First-principles data

| formula | space group | system | theory | remark | result | lab value |
|---|---|---|---|---|---|---|
| Rb$_{2}$Mg$_{2}$AsSb | P4mm, no. 99 | - | WC | - | conduction-band effective mass 0.13 m0 | - |
| stannite copper zinc germanium sulfide | - | +2.4% uniaxial strain along [001] | HSE06 | - | calculated bandgap 1.7 eV | unstrained Cu2ZnGeS4 (stannite, I-42m): band gap 2.25 eV (300 K, direct) |
| NaSrCaInBr$_{6}$ | R3, no. 146 | on the lattice of NaCaCdInBr6 | r2SCAN | without LO-TO splitting | highest Γ-point phonon frequency 213 1/cm | - |
| wurtzite CdS | P63mc | -2.25% uniaxial strain along [1-100], other dimensions held | PBEsol | - | lowest Γ-point phonon frequency excluding acoustic modes (imaginary reported as negative) 38.45 1/cm | - |
| LiLaS$_{2}$ | P$\bar{3}$m1, no. 164 | - | TASK | - | calculated min. direct gap 3.552 eV | - |
| ordered In$_{0.2}$Ga$_{0.8}$N | I$\bar{4}$m2, no. 119 | - | PBEsol | - | Θ$_{D}$ (elastic) 544.3 K | - |
| Hf2GeN4 | I-42d | +2.4% uniaxial strain along [001] | PBEsol | without LO-TO splitting | highest Γ-point phonon frequency 769 1/cm | - |
| La$_{2}$Cu$_{2}$Sn | Cmmm, no. 65 | - | PBEsol | without LO-TO splitting | highest Γ-point phonon frequency 166 1/cm | - |
| Sc$_{2}$InGaN$_{4}$ | P3m1, no. 156 | +0.8% uniaxial strain along [0001] | MACE-MPA-0+D3(BJ) (machine-learned potential) | - | average volume per atom 14 Å^3/atom | - |
| ZrRuPdSi$_{2}$ | I$\bar{4}$m2, no. 119 | - | SevenNet-0 (machine-learned potential) | - | arithmetic mean of the Voigt and Reuss shear moduli 22.16 GPa; Young's modulus (Voigt–Reuss–Hill average) 63.71 GPa; C$_{11}$ 189.7 GPa; C$_{12}$ 143.0 GPa; C$_{13}$ 156.4 GPa; C$_{33}$ 262.0 GPa | - |
| LaNiO3 | R-3c | - | PBEsol | - | average volume per atom 11 Å^3/atom | volume 11.25 Å³/atom (diffraction) |
| NaHgBiF$_{6}$ | P3, no. 143 | - | GW (G₀W₀@HSE06) | - | calculated min. direct gap 6.738 eV | - |
| NbNi$_{2}$ | Immm, no. 71 | - | PET-OMat-S (machine-learned potential) | - | arithmetic mean of the Voigt and Reuss shear moduli 59.35 GPa; Young's modulus (Voigt–Reuss–Hill average) 161.0 GPa; ν$_{VRH}$ 0.356; polycrystalline longitudinal sound velocity 5.479 km/s; polycrystalline transverse sound velocity 2.591 km/s; Θ$_{D}$ (elastic) 367.6 K | - |
| BaLaAuTe$_{3}$ | P2$_{1}$/m, no. 11 | - | PET-OMAD-S (machine-learned potential) | doubtful: this method may have relaxed the cell to another structure than the given one | average volume per atom 35 Å^3/atom | - |
| RbVOBr$_{4}$ | C2, no. 5 | - | PBEsol | doubtful | average electronic part of the relative permittivity 4.842; long-wavelength index of refraction (isotropic average) 2.200 | - |
| Hf$_{4}$InC$_{2}$As | P$\bar{6}$m2, no. 187 | - | MACE-MPA-0 (machine-learned potential) | - | lowest Γ-point phonon frequency excluding acoustic modes (imaginary reported as negative) 55.77 1/cm | - |
| Mn$_{2}$CoRu$_{3}$Sn$_{2}$ | Fmmm, no. 69 | - | r2SCAN | - | net spin moment 1.0 Bohr magnetons per atom | - |
| Mg$_{5}$ZnTe$_{6}$ | P$\bar{3}$1m, no. 162 | -1% uniaxial strain along [0001] | HSE06 | - | calculated min. direct gap 0.447 eV; energy relative to the unstrained structure 0.698 meV atom⁻¹; uniaxial stress σ (positive in tension) -0.867 GPa | - |
| Be$_{3}$SO$_{2}$ | Cmc2$_{1}$, no. 36 | - | rVV10 | - | average volume per atom 9 Å^3/atom | - |
| Si | Ia-3 | - | vdW-DF2 | - | average volume per atom 20 Å^3/atom | volume 18.26 Å³/atom (diffraction) |
| Zr$_{4}$Mo$_{4}$Al$_{3}$Ga | Amm2, no. 38 | +2.4% biaxial strain in the (001) plane | mBEEF | - | calculated bandgap 0.0 eV | - |
| rhombohedral aluminum carbide | - | +1.5% biaxial strain in the (11-20) plane, other dimensions held | r2SCAN | - | energy relative to the unstrained structure 6.544 meV atom⁻¹; half-trace of the in-plane stress tensor (compression negative) 5.991 GPa | - |
| BaSrZnGa | R3m, no. 160 | - | PET-OMat-S (machine-learned potential) | - | K$_{0}$ 19 GPa | - |
| HfSn$_{3}$O$_{8}$ | P$\bar{4}$m2, no. 115 | -1% uniaxial strain along [001] | r2SCAN | - | mean strain normal to the load axis 0.312 % | - |
| ZnNi | R$\bar{3}$m, no. 166 | - | SCAN | - | electronic density of states near the Fermi level (within about 0.2 eV) 0.686 states/eV per atom | - |
| W$_{2}$CSi | Imm2, no. 44 | - | vdW-DF2 | - | calculated bandgap 0.0 eV | - |
| Pb$_{2}$ZnSnTe$_{4}$ | R3m, no. 160 | - | TASK | - | electronic density of states near the Fermi level (within about 0.2 eV) 0.035 states/eV per atom | - |
| SrAlInSnO$_{6}$ | R3, no. 146 | +2% biaxial strain in the (11-20) plane, other dimensions held | r2SCAN | - | lowest Γ-point phonon frequency excluding acoustic modes (imaginary reported as negative) 91.98 1/cm; average electronic part of the relative permittivity 3.198; long-wavelength index of refraction (isotropic average) 1.788 | - |
| IrCu3 | Pmm2 | - | HSE06 | - | calculated bandgap 0.0 eV | - |
| ReFe$_{2}$In | Fm$\bar{3}$m, no. 225 | on the lattice of MnFe2In | PBEsol+DMFT | - | highest long-lived on-site d-electron moment in the paramagnetic (PM) phase 1.103 μ_B; largest instantaneous d-shell moment m$_{inst}$ 1.974 μ_B; mass enhancement factor 2.846 | - |
| NbTaCo | Imma | on the lattice of NbTaV | r2SCAN | - | electronic density of states near the Fermi level (within about 0.2 eV) 0.800 states/eV per atom; spin polarization near the Fermi level 11.20 %; maximum spin magnetic moment on a single atom 1.525 μ_B | - |
| KSrTi$_{2}$O$_{6}$ | P4/mmm, no. 123 | - | PBEsol | - | K$_{0}$ 172 GPa | - |